We ran RPBE on a substitutional indium impurity at the tin site (InSn) in tetragonal KSn₂Cl₅ (I4/mcm, tetragonal) (12.5% In) and found that its net μ_spin per cell is 1.001 Bohr magnetons and its largest single-site spin moment (m_max) is 0.397 Bohr magnetons.
When the (110) face of monoclinic VWSi₄ (C2/m, monoclinic) (8.8 Å film) is calculated with PBEsol, the mean density of states in a window of roughly ±0.2 eV centred on EF is 0.589 states/eV per atom.
When the (11-20) face of wurtzite aluminum nitride (P6₃mc, hexagonal) (6.2 Å film) is calculated with HSE06@PBE, the ionization energy is 6.77 eV. When AlN (P63mc) is measured, the ionisation energy is 9.5 eV (air-exposed epitaxial film, unchanged after sputter and anneal, synchrotron ARUPS).
When LaRu2As2 (I4/mmm) is calculated with PBE, the mean density of states in a window of roughly ±0.4 eV centred on EF is 0.536 states/eV per atom.
When rhombohedral ordered Ga₀.₅Sc₀.₅N (R3m, rhombohedral) is calculated with PBEsol, the average volume per atom is 12.8 Å3/atom.
When the neutral sulfur vacancy (VS) (site 2 of 6) in monoclinic ordered Sb₂S₁.₅Se₁.₅ (Pm, monoclinic) (40-atom cell, from the pure elements) is calculated with r2SCAN+D3(BJ), the E_f is 1.73 eV.
When the (110) face of gallium antimonide-I (11.0 Å film) is calculated with PBE, the E_surf is 0.45 J m⁻².
We ran PBEsol on HfZrGe2O8 (Cm) and found that its computed Eg is 3.54 eV.
We ran PBE0@PBE on the (110) surface of TlI (Fm-3m) (7.6 Å film) and found that its E_vac − E_CBM is 2.80 eV. In the lab, TlI (Cmcm) shows an electron affinity of 3 eV (p-type).
We ran PBE on a substitutional titanium impurity at the yttrium site (TiY) in rhombohedral NaYF₄ (sodium yttrium fluoride) (R-3m, rhombohedral) (1 in 4) (remark: doubtful) and found that its length of lattice vector c is 18.95 angstrom and its volumetric strain based on volume per atom is -4.038 %.
We ran PBEsol on hexagonal vanadium disilicide and found that its mean density of states in a window of roughly ±0.4 eV centred on EF is 0.464 states/eV per atom.
We ran r2SCAN+rVV10 on rhombohedral GeSb₂Se₂Te₂ (R3m, rhombohedral) and found that its directional harmonic mean hole mass ⟨1/mh*⟩⁻¹ is 0.339 m0.
When a (11-20) film of TaN (about 7 Å thick) is calculated with r2SCAN, the WF is 4.57 eV.
When rhombohedral InGaAsSb (R3m, rhombohedral) is calculated with PBE, the cell length a is 4.379 angstrom and the length of lattice vector c is 21.45 angstrom.
When monoclinic ScYAlN₃ (Cc, monoclinic) is calculated with PBEsol, the effective mass of electrons is 0.88 m0.
We ran PBE on Fe5NiC2 (C2) (remark: doubtful: it includes the strain energy of another functional's geometry) and found that its ΔHf is 0.09 eV/atom.
When hexagonal Ge₃C (P-6m2, hexagonal) is calculated with PBE, the mean density of states in a window of roughly ±0.4 eV centred on EF is 0.167 states/eV per atom.
When CoPt3O6 (Cmmm) is calculated with PBEsol (remark: not the ground state), the cell length a is 6.992 angstrom, the unit-cell edge length b is 9.870 angstrom and the length of lattice vector c is 3.189 angstrom.
We ran rev-vdW-DF2 on a neutral C vacancy (site 2 of 2) in Si5C2Ge3 (R3m) (30-atom cell) and found that its mean density of states in a window of roughly ±0.4 eV centred on EF is 0.216 states/eV per atom.
When the (11-20) face of trigonal Nb₄CNS₂ (P-3m1, trigonal) (6.6 Å film) is calculated with PBE, the average nearest-neighbor distance is 2.224 angstrom, the film thickness t from the outermost nuclear positions is 5.473 angstrom and the shortest interatomic distance is 2.053 angstrom.
We ran r2SCAN+rVV10 on a substitutional arsenic impurity at the germanium site (AsGe) in cubic Si₄GeC₃ (P-43m, cubic) (1 in 4) and found that its mean density of states in a window of roughly ±0.4 eV centred on EF is 0.041 states/eV per atom.
We ran HSE06+D3(BJ) on monoclinic Lu₄S₅O (C2, monoclinic) and found that its computed Eg^dir is 3.602 eV.
When neutral silicon on the tin site (SiSn) (4-fold site) in tetragonal Sn₂GeSiO₈ (I-4, tetragonal) (24-atom cell, from the pure elements) is calculated with PBE+D3(BJ) (remark: doubtful: it includes the strain energy of another functional's geometry), the E_f is -0.86 eV.
When the (11-20) face of trigonal FeCoNi (P3m1, trigonal) (3.8 Å film) is calculated with PBE, the average nearest-neighbor distance is 2.356 angstrom, the film thickness t from the outermost nuclear positions is 2.393 angstrom and the shortest interatomic distance is 2.228 angstrom.
We ran MACE-MPA-0 (machine-learned potential) on In4SnPb3 (I-42m) and found that its maximum phonon frequency at Γ (simulation cell) is 121.0 1/cm.
We ran PBE on an isolated sheet of Td-tungsten ditelluride (1 layer) and found that its mean density of states in a window of roughly ±0.2 eV centred on EF is 0.173 states/eV per atom.
We ran PBE on the (11-20) surface of Si2CGe (R3m) (5.2 Å film) and found that its E_surf is 0.62 J m⁻².
We ran EAM (force field) on orthorhombic Ni₃PtPd₂Au₂ (Fmm2, orthorhombic) and found that its arithmetic mean of the Voigt and Reuss shear moduli is 43.41 GPa, its Young's modulus (Voigt–Reuss–Hill average) is 119.8 GPa, its maximum phonon frequency at Γ (simulation cell) is 228.1 1/cm and its Pt₂PdAu–Ni₂PdAu mixing energy (Pmm2 endmembers as reference) is -6.895 meV atom⁻¹.
When an isolated sheet of Ta₂Sn₂Se₃S₅ is calculated with SevenNet-0 (machine-learned potential), the mixing energy relative to isostructural TaSnS₄ and TaSnSe₄ sheets is -8.826 meV atom⁻¹.
We ran MACE-MPA-0+D3(BJ) (machine-learned potential) on tetragonal Bi₂O₂Se (bismuth oxyselenide) (I4/mmm, tetragonal) and found that its ΔHf is -1.20 eV/atom. When Bi2O2Se (I4/mmm) is measured, the formation enthalpy is -437.7 kJ/mol (298 K, temperature dependence of measured decomposition pressure).
When the neutral manganese vacancy (VMn) in orthorhombic MnSiO₄ (Cmmm, orthorhombic) (36-atom cell) is calculated with LDA, the net μ_spin per cell is 0.924 Bohr magnetons and the largest single-site spin moment (m_max) is 2.425 Bohr magnetons.
We ran PBE0@PBE on an isolated sheet of trigonal Mg₂H₂O₃ (P-3m1, trigonal) (2 layers) and found that its computed Eg is 5.00 eV.